Within B3LYP, rock-salt TiN [Fm-3m] (remark: without LO-TO splitting) is found to have a top zone-centre optical mode of 509 1/cm.
K2NiF4-type Sr₂RuO₄ was studied in revPBE+D3, where its average volume per atom equals 14 Å³ per atom. Experiment gives it a volume of 13.55 Å³/atom (100 K, diffraction).
Within r2SCAN0, sulvanite-type Cu₃NbSe₄ (at the r2SCAN geometry) is found to have a theoretical VBM–CBM gap of 3.0 eV. When it is measured, the band gap is 2.17 eV (powder, diffuse reflectance edge).
Within PET-OMat (a learned potential that was trained on PBE), at its own relaxed structure and not DFT's, NaClO₃ [P2₁3] is found to have an average volume per atom of 15 Å³ per atom. As measured, it has a volume of 14.12 Å³/atom (diffraction).
Within RPBE, TaCl₃ [C2/m] is found to have an average volume per atom of 30 Å³ per atom. In the lab, TaCl3 (Fd-3m) shows a volume of 41.17 Å³/atom (diffraction).
CeVO₄ [I4₁/amd] was studied in PBE0, where its modulus of elasticity in shear (isotropic) equals 39.9 GPa, its isotropic Young's modulus equals 107 GPa, its isotropic Poisson's ratio equals 0.348, its elastic constant C11 equals 201 GPa, its elastic constant C12 equals 37.0 GPa and its elastic constant C13 equals 78.9 GPa.
Y3Ga5O12 [Ia-3d] was studied in hybrid DFT (HSE06), where its optical permittivity ε_opt equals 3.65. In experiments on it, the electronic permittivity is 3.72 (garnet).
La₂O₂(SO₄) [C2/c] was studied in vdW-DF-cx, where its compressional wave velocity vp equals 5.51 km/s, its shear-wave speed equals 2.77 km/s and its Debye temperature equals 386 K. As measured, it has a Debye temperature of 360 K (powder, calorimetric, common value for Y, La and Eu compounds, +/-50 K, heat-pulse calorimetry).
Pb₇Bi₄Se₁₃ [C2/m] was studied in HSE06+D3, where its average volume per atom equals 28 Å³ per atom. In experiments on it, the volume is 28.80 Å³/atom (300 K, diffraction).
Within PBE+U, phenakite-type Li₂MoO₄ is found to have an average volume per atom of 14 Å³ per atom. Experimentally, it has a volume of 13.49 Å³/atom (150 K, diffraction).
Cs3Sb2I9 [P-3m1] was studied in PBE+D3, where its ΔEf equals -0.9 eV/atom.
SrSn2Se4 [Fdd2] was studied in r2SCAN+rVV10 (remark: it relaxed far from the starting structure), where its ΔEf equals -1.0 eV/atom.
Cs2Ba3(P2O7)2 [P212121] was studied in r2SCAN+rVV10, where its ΔEf equals -2.9 eV/atom.
hexagonal Pr₂O₃ was studied in revTPSS (remark: 4f levels left out), where its theoretical VBM–CBM gap equals 3.8 eV. Measurements on Pr2O3 (P-3m1) find a band gap of 3.8 eV (hexagonal).
antifluorite Li₂S was studied in PET-MAD (a learned potential that was trained on r2SCAN), at its own relaxed structure and not DFT's, where its ΔEf equals -1.5 eV/atom. Experimentally, it has a formation enthalpy of -441.4 kJ/mol (298.15 K).
Within revPBE+D3, pyrochlore Y2Ti2O7 [Fd-3m] is found to have a modulus of elasticity in shear (isotropic) of 103 GPa, an isotropic Young's modulus of 262 GPa, an isotropic Poisson's ratio of 0.270, an elastic constant C11 of 339 GPa, an elastic constant C12 of 115 GPa and an elastic constant C13 of 115 GPa. Experimentally, it has a C11 of 329.5 GPa (single crystal, resonant ultrasound spectroscopy).